r2SCAN+rVV10 gives a (110) slab of Hg3ZnS4 [P-43m] a VBM depth below vacuum (semi-local functional) of 5.95 eV and a semilocal EA of 5.55 eV.
r2SCAN+rVV10 gives a (100) slab of SrSnO2 [Pmmn] (atoms: as cut) a VBM depth below vacuum (semi-local functional) of 4.57 eV and a semilocal EA of 3.24 eV.
r2SCAN+rVV10 predicts that the (111) surface of Sc3GaO6 [Ia-3] has a VBM depth below vacuum (semi-local functional) of 6.80 eV and a semilocal EA of 3.54 eV.
r²SCAN gives a (10-1) slab of α-SrSiO3 (against: InP) a VBM depth below vacuum (semi-local functional) of 7.20 eV and a semilocal EA of 1.87 eV.
r2SCAN+rVV10 gives a (01-18) slab of Ca3SnSe4 [R-3m] a VBM depth below vacuum (semi-local functional) of 4.14 eV and a semilocal EA of 2.33 eV.
r2SCAN+rVV10 predicts that the (10-10) surface of 2H-AgCoO2 [P63/mmc] (against: water) has a VBM depth below vacuum (semi-local functional) of 5.42 eV and a semilocal EA of 4.33 eV.
r²SCAN gives a (110) slab of Mg3ZnS4 [P-43m] (remark: from the mean of two faces 0.3 eV apart) a VBM depth below vacuum (semi-local functional) of 6.71 eV and a semilocal EA of 3.13 eV.
r2SCAN+rVV10 predicts that a (010) slab of Ca4N2S [Pnma] has a VBM depth below vacuum (semi-local functional) of 2.86 eV and a semilocal EA of 0.46 eV.
r2SCAN+rVV10 gives a (110) slab of In3AlP4 [I-42m] a VBM depth below vacuum (semi-local functional) of 5.57 eV and a semilocal EA of 3.88 eV.
r2SCAN+rVV10 gives a (0001) slab of Mg2In2S5 [P-3m1] a VBM depth below vacuum (semi-local functional) of 5.99 eV and a semilocal EA of 4.43 eV.
r2SCAN+rVV10 predicts that a (100) slab of Y3Sn6N11 [P4bm] (atoms: as cut) has a VBM depth below vacuum (semi-local functional) of 4.98 eV and a semilocal EA of 3.69 eV.
r2SCAN+rVV10 gives a (001) slab of Sr2HfS4 [Pbca] a VBM depth below vacuum (semi-local functional) of 4.83 eV and a semilocal EA of 2.98 eV.
r2SCAN+rVV10 predicts that a (110) slab of sphalerite-type CdTe (against: water) has a VBM depth below vacuum (semi-local functional) of 5.53 eV and a semilocal EA of 4.41 eV. Measurements on it find an ionisation energy of 5.78 eV ((110) face). Measurements on CdTe (zinc blende, F-43m) find an electron affinity of 4.3 eV.
r2SCAN+rVV10 gives a (010) slab of Ca2BiVO6 [Cmc21] a VBM depth below vacuum (semi-local functional) of 6.90 eV and a semilocal EA of 3.74 eV.
r²SCAN predicts that a (001) slab of Ca11(CN2)2N6 [P42/mnm] (atoms: as cut) has a VBM depth below vacuum (semi-local functional) of 3.53 eV and a semilocal EA of 2.40 eV.
r2SCAN+rVV10 predicts that a (100) slab of diaspore (AlO(OH)) (atoms: as cut) has a VBM depth below vacuum (semi-local functional) of 7.93 eV and a semilocal EA of 1.30 eV.
r2SCAN+rVV10 predicts that the (31-1) surface of RbTlO [C2/m] has a VBM depth below vacuum (semi-local functional) of 3.37 eV and a semilocal EA of 1.83 eV.
r²SCAN predicts that the (111) surface of CaGeO3 perovskite [Pnma] (remark: from the mean of two faces 0.5 eV apart; about 1.1 eV more on a face of like energy) has a VBM depth below vacuum (semi-local functional) of 6.10 eV and a semilocal EA of 3.13 eV.
r2SCAN+rVV10 predicts that a (010) slab of ZnHfN2 [Pna21] (atoms: as cut) has a VBM depth below vacuum (semi-local functional) of 4.69 eV and a semilocal EA of 1.79 eV.
r2SCAN+rVV10 gives a (100) slab of Sr3TiO5 [I4/mcm] (remark: the crystal distorts in a learned potential) a VBM depth below vacuum (semi-local functional) of 1.91 eV and a semilocal EA of -1.51 eV.
r²SCAN gives a (100) slab of cubic Pb2MgTeO6 (remark: the crystal distorts in a learned potential) a VBM depth below vacuum (semi-local functional) of 6.37 eV and a semilocal EA of 2.86 eV.
r2SCAN+rVV10 gives the (100) surface of CsTbZnSe3 [Cmcm] (atoms: as cut) (remark: 4f levels left out) a VBM depth below vacuum (semi-local functional) of 4.81 eV and a semilocal EA of 2.31 eV.
r2SCAN+U+rVV10 gives the (100) surface of MnSn2O6 [Pbcn] (remark: from the mean of two faces 0.4 eV apart) a VBM depth below vacuum (semi-local functional) of 8.55 eV and a semilocal EA of 6.48 eV.
r2SCAN+rVV10 predicts that a (010) slab of Ca3Al3N5 [P-1] has a VBM depth below vacuum (semi-local functional) of 4.22 eV and a semilocal EA of 1.05 eV.